Simulation summary

Li6S2Se (No. 139)
functional: HSE06
theoretical smallest direct gap: 4.402 eV

tetragonal potassium azide (No. 140)
functional: r2SCAN
volume: 16 Å³/atom
experimental value: volume 16.62 Å³/atom (diffraction)

Ca2AgY (No. 99)
functional: mBEEF
density of states within about 0.2 eV of the Fermi level: 1.020 states/eV per atom
mean Fermi velocity: 2.910 10⁵ m/s

SbOCl (P4/nmm)
functional: SevenNet-0+D3(BJ) (machine-learned potential)
remark: doubtful: it relaxed to a cell whose proportions differ from the given one's by over 8%
volume: 17 Å³/atom
experimental value: SbOCl (P21/c): volume 22.66 Å³/atom (diffraction)

Be (P63/mmc)
functional: LDA
density of states within about 0.4 eV of the Fermi level: 0.064 states/eV per atom

CaLaRu2Sn2 (No. 99), under biaxial strain of +3% in the (001) plane
functional: HSE06
theoretical band gap: 0.0 eV

Hg2CdTe3 (No. 44), with the lattice vectors of Hg2ZnTe3
functional: HSE06
theoretical smallest direct gap: 0.629 eV

SrAg5 (No. 216), external pressure of 1 GPa
functional: LDA
remark: without LO-TO splitting
highest zone-center phonon frequency: 268 cm-1

Hf2CrN3 (No. 71), under biaxial strain of +0.75% in the (001) plane
functional: MACE-MPA-0 (machine-learned potential)
remark: without LO-TO splitting
highest zone-center phonon frequency: 506 cm-1

La3Y3Zn3AlSn2 (No. 44), with the lattice vectors of La3Y3Zn3AlGa2
functional: r2SCAN
lowest optical phonon at the zone centre (negative if imaginary): 35.23 cm⁻¹

Nb4ZnSnC2 (No. 187)
functional: LDA
density of states within about 0.2 eV of the Fermi level: 0.499 states/eV per atom

PbSnS2 (R-3m)
functional: mTASK
theoretical smallest direct gap: 0.756 eV

CoSn2 (I4/mcm), -3% uniaxial strain along [110]
functional: LDA
volume: 17 Å³/atom
experimental value: unstrained CoSn2 (I4/mcm): volume 18.42 Å³/atom (diffraction)

PbSiGe4 (No. 9)
functional: TM
density of states within about 0.4 eV of the Fermi level: 0.062 states/eV per atom

Ba2Ga (No. 139)
functional: LDA
remark: without LO-TO splitting
highest zone-center phonon frequency: 110 cm-1

BaSrPdAg (F-43m)
functional: HSE06
lowest optical phonon at the zone centre (negative if imaginary): 42.28 cm⁻¹

MgAl2Se4 (No. 121), under biaxial strain of -1.5% in the (001) plane
functional: HSE06
volume: 25 Å³/atom

In2PSb (No. 160)
functional: HSE06
volume: 30 Å³/atom

wurtzite beryllium oxide (No. 186), external pressure of 6 GPa
functional: r2SCAN
volume: 7 Å³/atom
experimental value: BeO (P63mc) at ambient pressure: volume 6.90 Å³/atom (diffraction)

MgCd3Te4 (No. 215)
functional: PBEsol
lowest optical phonon at the zone centre (negative if imaginary): 29.56 cm⁻¹
mean lattice thermal conductivity at 300 K: 4.768 W/(m K)
mean lattice thermal conductivity at 300 K with a single isotope of each element: 4.840 W/(m K)

VSnTaS6 (P3m1)
functional: r²SCAN+rVV10
formation energy: -0.9 eV/atom

Ta3FeRh2 (No. 123), with the lattice vectors of Hf3FeRh2
functional: PBEsol
remark: without LO-TO splitting
highest zone-center phonon frequency: 183 cm-1

Mo2Ag2Cu (No. 107)
functional: vdW-DF-cx
volume: 15 Å³/atom

ScIn3Ga2N6 (No. 156)
functional: HSE06
formation energy: -0.4 eV/atom